| Crystal | Symmetry | Case | Functional | Result | experimental value |
|---|---|---|---|---|---|
| KNb(BO3)2 | R-3 | - | r²SCAN+rVV10 | static dielectric constant 11.4 | - |
| L12 PdCu₃ | Pm3̄m | - | phonons alone in r²SCAN, at 300 K | mean free path of electrons at 300 K 32.5 nm | - |
| beta-TeO2 | Pbca | - | r²SCAN | electronic permittivity 4.74 | TeO2 (alpha, tetragonal paratellurite, P41212): electronic permittivity 5.38 (single crystal, along c, 300 K, FT-IR reflectance) |
| trigonal lithium copper germanide (Li₅Cu₂Ge₂) | P3̄m1 | - | r²SCAN+rVV10 | formation energy -0.25 eV per atom | - |
| orthorhombic barium copper scandium sulfide (BaCuScS₃) | Cmcm | temperature: 300 | self-consistent phonons (a learned potential corrected by r²SCAN, on DFT's structure as the potential relaxed it when warm) | lowest static frequency in the superlattice at 300 K by SCPH in a potential corrected to r2SCAN 40 cm⁻¹; static frequency of the softest mode that doubles the cell at 300 K by SCPH in a potential corrected to r2SCAN 40 cm⁻¹; static frequency of the lowest optical mode at Γ at 300 K by SCPH in a potential corrected to r2SCAN 63 cm⁻¹; anharmonicity σ at 300 K by SCPH in a potential corrected to r2SCAN 0.26; volume at 300 K by SCPH in a potential corrected to r2SCAN 21.70 Å³ per atom; vibrational free energy at 300 K by SCPH in a potential corrected to r2SCAN -15.4 meV per atom | - |
| tetragonal As1 Cu2 K1 S4 | I4̄2m | - | HSE06 | computed band gap 1.80 eV | - |
| orthorhombic calcium nickel iridium nitride (Ca₂NiIrN₂) | Pmmm | - | r²SCAN | density 6.37 g/cm³; energy above competing phases 7 meV/atom; cohesive energy 5.00 eV/atom; states at Fermi level 0.39 per eV per atom | - |
| HgGaAlSe4 | I-4 | - | r²SCAN+rVV10 | formation energy -0.69 eV per atom | - |